Simulation summary

## TiSSe (R3m, no. 160), 2D form, 1 layer
PW91 results
calculated band-gap energy: 0.5 eV

## HfSnO₄ (Cmmm, no. 65)
r2SCAN results
lattice constant a: 6.769 angstrom
length of lattice vector b: 6.819 angstrom
lattice parameter c: 3.198 angstrom
density ρ: 8.128 g/cm^3
mean nearest-neighbor separation: 2.071 angstrom
shortest interatomic distance: 2.066 angstrom

## Na2SeO4 (Fddd)
r2SCAN results
V/N: 14 Å3/atom
experimental value: volume = 13.94 Å³/atom (diffraction)

## BiSb₃ (R3m, no. 160)
PBEsol results
lattice constant a: 4.369 angstrom
lattice parameter c: 22.60 angstrom

## BN (boron nitride) (P6̄m2, no. 187), 2D form, 3 layers
rev-vdW-DF2 results
energy of cleavage: 0.4 J m⁻²

## AgPt₃Au₂ (100) (C2, no. 5), 9.3 Å film
r2SCAN+rVV10 results
D(E) averaged from about 0.2 eV below to about 0.2 eV above EF: 0.737 states/eV per atom

## Na₂ClF (110) (P4/mmm, no. 123), 5.3 Å film
PBEsol results
calculated band-gap energy: 5.5 eV

## TaSi₄C₅ (P3m1, no. 156), arsenic substituting for carbon (site 5 of 5), 1 in 20
PBEsol results
ΔE_sub: 2.5 eV

## Si₃C (Imm2, no. 44), neutral carbon vacancy, 40-atom cell
GFN1-xTB (tight binding) results
D(E) averaged from about 0.4 eV below to about 0.4 eV above EF: 0.140 states/eV per atom

## pyrite-type nickel disulfide (Pa3̄, no. 205)
PBEsol results
lattice constant a: 5.522 angstrom
density ρ: 4.846 g/cm^3
mean nearest-neighbor separation: 2.172 angstrom
experimental value: a = 5.687 Å, density = 4.45 g/cm³ (vaesite, calculated from X-ray cell)

## In₂AlAs₃ (112̄0) (P3m1, no. 156), 4.3 Å film
PBE+D3(BJ) results
EA: 3.5 eV

## HfCoNiSi2 (I-4m2), Au substituting for Co, 20% Au
PBE results
remark: doubtful
total magnetic moment per cell: 3.236 μ_B